Simulation summary

Calculations on La2ZnSi (space group #225) with DFT-HSE06 yield a N(E) within ~0.2 eV of EF of 0.470 states/eV per atom and a mean Fermi velocity ⟨vF⟩ of 5.239 10⁵ m/s. Calculations on ordered Ca3Mg0.5Cd1.5In (space group #107) with SevenNet-l3i5 (machine-learned potential) yield a heat of formation of -0.36 eV per atom. With DFT-PBEsol, we obtain for rock salt HfN (space group #225) (-1% equibiaxial strain in (111)) a N(E) within ~0.2 eV of EF of 0.295 states/eV per atom, a mean Fermi velocity ⟨vF⟩ of 11.02 10⁵ m/s, a Drude plasma energy ħω_p averaged over directions of 9.308 eV, an ωp (basal plane) of 9.296 eV, an ωp ∥ c of 9.333 eV and a direction-averaged ρλ of 6.533 10⁻¹⁶ Ω m². Experiment gives HfN (Fm-3m) a plasma energy of 7.3 eV (film, 295 K, Drude-Lorentz fit to published optical spectra) and a plasma energy of 8.01 eV (film, 295 K, Drude-Lorentz fit to published optical spectra). Calculations on Sr3Be3Sb2AsH3 (space group #146) with DFT-PBEsol yield a heat of formation of -0.68 eV per atom. Calculations on ordered Ba0.5Ca0.5Si2 (space group #20) with MACE-MPA-0 (machine-learned potential) yield a heat of formation of -0.33 eV per atom. With AM05, we obtain for Zr3PtNi2Zn3 (space group #189) a N(E) within ~0.2 eV of EF of 0.697 states/eV per atom. With EAM (force field), we obtain for ordered W1.5Mo3.5Ta (space group #71) a volume per atom of 16.1 A^3/atom. Calculations on AlB2-type MnB2 (space group #191) (+0.75% [1-100] uniaxial strain) with EV93 yield a N(E) within ~0.4 eV of EF of 0.213 states/eV per atom and a largest atomic spin magnetic moment of 2.657 μB. Measurements on unstrained MnB2 (P6/mmm) find an ordered moment of 2.6 μB (powder, for Mn, neutron diffraction). With r²SCAN+D4, we obtain for KBrF6 (space group #148) a lowest ω_opt(Γ) (< 0 if imaginary) of 79.67 cm^-1, an ε∞ (isotropic average) of 2.456, a static refractive index n(0) averaged over directions of 1.567 and an optical birefringence (extraordinary minus ordinary) of 0.034. With SOGGA, we obtain for KRb2CuO2 (space group I4/mmm) a conduction-band effective mass of 1.34 m_e. With DFT-HSE06, we obtain for WP2 (space group Cmc21) a calculated E_gap of 0.00 eV. Experiment gives it a band gap of 0 eV (a metal, no gap). Calculations on CsAcS2 (space group #194) with DFT-PBEsol yield a Hill shear modulus of 19.12 GPa, a VRH-averaged elastic modulus E of 48.92 GPa, a c11 of 67.52 GPa, a c12 of 26.32 GPa and a c13 of 22.17 GPa. Calculations on CaInSCl (space group #160) with rVV10 (remark: without LO-TO splitting) yield an ω_max(Γ) of 251 cm^-1. Calculations on CsRbMg3SiAs4 (space group #3) with DFT-HSE06 yield a calculated E_gap of 1.74 eV. With RPA@r²SCAN, we obtain for Sc2AsN (space group #123) (remark: doubtful: it includes the strain energy of another functional's geometry) a heat of formation of -1.17 eV per atom. Calculations on WV3N4 (space group #25) with DFT-r2SCAN yield a ρ_calc of 9.121 g cm⁻³, an average nearest-neighbour interatomic distance of 2.079 angstrom, a unit-cell edge length a of 2.778 angstrom, a b-axis lattice constant of 5.365 angstrom, a unit-cell parameter c of 4.797 angstrom and an average of the 6 shortest interatomic distances from the V site of 2.083 angstrom. Calculations on Mg3Y3PdSi2 (space group P-62m) with PET-OMat-S (machine-learned potential) yield an incompressibility of 73 GPa. With DFT (LDA), we obtain for Al2S3 (space group #148) a volume per atom of 17.1 A^3/atom. With DFT-r2SCAN, we obtain for Rb2KAu3Bi2 (space group #166) (remark: without LO-TO splitting) an ω_max(Γ) of 156 cm^-1. With r²SCAN+SOC, we obtain for TiCuAl (space group P4/nmm) (on the lattice of VCuAl) a N(E) within ~0.2 eV of EF of 0.699 states/eV per atom. With MACE-MPA-0 (machine-learned potential), we obtain for PtNi2Ga (space group #119) (remark: without LO-TO splitting) an ω_max(Γ) of 219 cm^-1. Calculations on LaPtPb3 (space group #107) with DFT-HSE06 yield a volume per atom of 28.5 A^3/atom. With DFT-PBEsol, we obtain for ordered Ba1.5Sr0.5Ag2S3 (space group #8) a calculated minimum direct band gap of 1.326 eV. With PET-OMAD-S (machine-learned potential), we obtain for ordered ZnS0.25Se0.5Te0.25 (space group #38) (remark: without LO-TO splitting) an ω_max(Γ) of 280 cm^-1. Calculations on Nb2VC3 (space group #123) with OFR2 (remark: doubtful: it includes the strain energy of another functional's geometry) yield a heat of formation of -0.61 eV per atom. Calculations on VRh2Pt (space group #123) with PBEsol+SOC yield a mean Fermi velocity ⟨vF⟩ of 2.883 10⁵ m/s. With SCAN+rVV10, we obtain for Mo4Ru3Al (space group #123) a N(E) within ~0.2 eV of EF of 0.817 states/eV per atom. With DFT-PBEsol, we obtain for MoAl3 (space group #69) a calculated E_gap of 0.00 eV. Experiment gives MoAl3 (phase not stated) a band gap of 0 eV (metallic, no gap). Calculations on MnFeGa2 (space group #225) (cell parameters taken from MnFeAl2) with DFT-r2SCAN (remark: without LO-TO splitting) yield an ω_max(Γ) of 256 cm^-1. With evGW@r²SCAN, we obtain for AlBP2 (space group #31) a calculated minimum direct band gap of 1.609 eV. With HSE03+SOC, we obtain for CaLaPtCu (space group #156) a N(E) within ~0.2 eV of EF of 0.440 states/eV per atom and a mean Fermi velocity ⟨vF⟩ of 4.123 10⁵ m/s. With DFT-r2SCAN, we obtain for CuBS2 (space group I-42d) (+2.25% biaxial strain in the (100) plane, other dimensions held) (remark: without LO-TO splitting) an ω_max(Γ) of 619 cm^-1.